Computed values

MnSe [P63/mmc] by r²SCAN => max. atomic spin moment ms 4.199 μ_B
WHfTe4 [P3m1], at 6 GPa by optB86b-vdW => mean density of states in a window of roughly ±0.2 eV centred on EF 0.377 states/eV per atom
WTaS2Te2, nanosheet by GGA-PBE (remark: doubtful) => workfunction 4.7 eV
CuAu-I GaAlAs2 by RPBE => calculated lowest direct band-gap energy E_dir 1.218 eV
Mg2TiSnO6 [R3], -2.4% biaxial strain in the (10-10) plane by rigid-ion Morse (force field) => cell volume per atom 11 A^3/atom
HfSn2GeO8 [Pmmm] by GGA-PBEsol => ΔEf -2.1 eV per atom
GeSnS3Se [P3m1], -4.5% biaxial strain in the (0001) plane by r²SCAN+D3(BJ) => lattice strain perpendicular to the (0001) planes 2.958 %
WMoS2Se2 [P3m1], -4.5% biaxial strain in the (0001) plane, other dimensions held by PBE+D3(BJ) => calculated lowest direct band-gap energy E_dir 1.496 eV; vs measured: WMoS2Se2 (alloy, P63/mmc): optical gap 1.74 eV (nanostructure, UV-Vis absorbance)